formula	symmetry	system	method	remark	result	observed
RbCs3BrICl2	P4/mmm	-	DFT-r2SCAN	doubtful: it includes the strain energy of another functional's geometry	formation enthalpy -2.06 eV per atom	-
BAs	P6$_3$/mmc	+3% biaxial strain parallel to (0001)	GFN1-xTB (tight binding)	-	atomic volume 18.1 Å^3/atom	unstrained BAs (F-43m): volume = 13.63 Å³/atom (diffraction)
K$_3$Cl$_2$Br	I4/mmm	ε_[110] = +3%, uniaxial	DFT-PBEsol	-	atomic volume 32.9 Å^3/atom	-
Ba$_2$FeNbO$_6$	P4/mmm	[001] axis strained by +3.6%, remaining dimensions unchanged	DFT-r2SCAN	not the ground state	average nearest-neighbour interatomic distance 2.165 angstrom; smallest first-neighbour distance of niobium 1.980 angstrom; longest Nb–neighbour distance in the first coordination sphere 2.017 angstrom	-
Ruddlesden-Popper Ba2SnO4	I4/mmm	-3.6% biaxial strain in the (001) plane	vdW-DF-C09	-	strain energy E$_s$ 31.63 meV per atom; mean in-plane stress σ$_∥$ (positive = tensile) -9.208 GPa	-
SnWO$_5$	Amm2	(010) biaxial strain, ε$_∥$ = +2%, ε$_⊥$ = 0	DFT-PBEsol	doubtful: the gap is so narrow that the bands may be crossed or inverted	calculated minimum direct energy gap 0.433 eV	-
LaLu$_2$NbO$_7$	Cmcm	-	DFT-PBE	-	crystallographic density D$_x$ 7.848 g/cm3; average nearest-neighbour interatomic distance 2.085 angstrom; a-axis length 10.52 angstrom; unit-cell parameter b 7.407 angstrom; unit cell dimension c 7.534 angstrom; average of the 7 shortest interatomic distances from the Lu site 2.331 angstrom	-
Se$_3$Cl$_2$	P2$_1$/c	ε_[100] = -2.4%, uniaxial	r2SCAN+D3(BJ)	-	a-axis length 6.798 angstrom; unit-cell parameter b 7.971 angstrom; unit cell dimension c 10.82 angstrom; crystallographic density D$_x$ 3.960 g/cm3; average nearest-neighbour interatomic distance 2.301 angstrom; smallest first-neighbour distance of selenium 2.223 angstrom	-
KBaTiBiO$_6$	F$\bar{4}$3m	at a pressure of 12 GPa	DFT-PBE	-	calculated band gap 0.98 eV	-
B$_3$AlIn$_2$N$_6$	P31m	-	DFT (LDA)	-	electron band mass 0.33 mₑ	-
Cu$_3$NbSe$_2$S$_2$	Cmm2	-	DFT-r2SCAN	-	a-axis length 7.763 angstrom; unit-cell parameter b 8.012 angstrom; unit cell dimension c 5.572 angstrom; crystallographic density D$_x$ 4.846 g/cm3; average nearest-neighbour interatomic distance 2.352 angstrom	-
Li$_2$FeCrF$_7$	Imm2	-	DFT-r2SCAN	-	max. atomic spin moment m$_s$ 3.730 Bohr magnetons	-
MgZn$_4$S$_4$Se	R3m	+1.5% biaxial strain parallel to (10$\bar{1}$0)	PBEsol+D3	-	atomic volume 20.7 Å^3/atom	-
Ga$_2$Al$_2$N$_3$As	Pm	[100] axis strained by +2%, remaining dimensions unchanged	DFT-PBEsol	-	electronic DOS in a window of about ±0.2 eV centered on the Fermi energy 0.068 states/eV per atom; strain energy E$_s$ 4.044 meV per atom; uniaxial tensile stress (negative in compression) 4.884 GPa	-
LuNbO$_4$	Cmmm	-	DFT-PBE	without LO-TO splitting	ω$_{max}$(Γ) 775 cm⁻¹	-
InBN2	P-62m	-	PBE0@PBE	-	calculated band gap 2.81 eV	-
Ge$_2$C$_3$	R$\bar{3}$m	at a pressure of 1.5 GPa	DFT (LDA)	-	calculated band gap 0.00 eV	-
wolframite NiWO$_4$	-	ferromagnetic	vdW-DF	-	atomic volume 11.3 Å^3/atom	NiWO4 (P2/c): volume = 10.65 Å³/atom (diffraction)
In$_2$VPO$_8$	Amm2	-	PET-OMAD-S (machine-learned potential)	-	atomic volume 12.9 Å^3/atom	-
Mg$_3$GeO$_4$	Cmmm	-	DFT-PBE	-	atomic volume 10.7 Å^3/atom	-
Cu$_2$AuAl	Fm$\bar{3}$m	at a pressure of 7.5 GPa	EAM (force field)	-	lowest zone-center optical phonon frequency (negative if imaginary) 168.6 cm⁻¹	-
Sc2TaNbO8	P2	-	DFT-PBEsol	-	atomic volume 11.6 Å^3/atom	-
rock salt LaN	Fm$\bar{3}$m	-	PET-OMAD-S (machine-learned potential)	-	VRH shear modulus G 51.78 GPa; isotropic Young's modulus in the Voigt–Reuss–Hill (VRH) scheme 141.2 GPa; C$_{11}$ 243.2 GPa; C$_{12}$ 137.6 GPa; C$_{44}$ 51.13 GPa; ν (Hill average) 0.364	-
Nb$_3$WSi$_2$	C2	-	DFT-PBE	-	formation enthalpy -0.47 eV per atom	-
HfMoSe2Te2	-	two-dimensional (2D) nanosheet	DFT-PBE	doubtful: it includes the strain energy of another functional's geometry	formation enthalpy -0.60 eV per atom	-
Pt3Zn3Sn2	Pm	-0.8% uniaxial strain along [010]	SevenNet-0 (machine-learned potential)	-	strain energy E$_s$ 0.156 meV per atom; uniaxial tensile stress (negative in compression) -0.320 GPa	-
cristobalite-type BPO$_4$	-	-	DFT-r2SCAN	-	a-axis length 4.355 angstrom; unit cell dimension c 6.662 angstrom; crystallographic density D$_x$ 2.781 g/cm3; average nearest-neighbour interatomic distance 1.474 angstrom	a = 4.33 Å (powder, X-ray diffraction), density = 2.76 g/cm³ (high-cristobalite type, flotation)
Pt$_2$SSe$_3$	P$\bar{3}$m1	P$\bar{3}$m1-type order, 12% pairs of dissimilar atoms	DFT (LDA)	doubtful: it includes the strain energy of another functional's geometry	formation enthalpy -0.40 eV per atom	-
CrN	I4/mmm	ε_[001] = +2%, uniaxial	DFT (LDA)	-	total magnetic moment per atom 0.00 Bohr magnetons per atom	-
10H-SiC	P3m1	at 5 GPa	PBE0@PBE	-	calculated band gap 3.59 eV	SiC (8-layer polytype, P63mc) at ambient pressure: band gap = 2.8 eV (optical)
SnGe$_3$O$_8$	C2/m	+1% biaxial strain parallel to (001)	DFT-PBE	-	calculated band gap 0.74 eV	-
Ba3ZrOsO7	I4mm	-	DFT-PBEsol	-	total magnetic moment per atom 0.02 Bohr magnetons per atom	-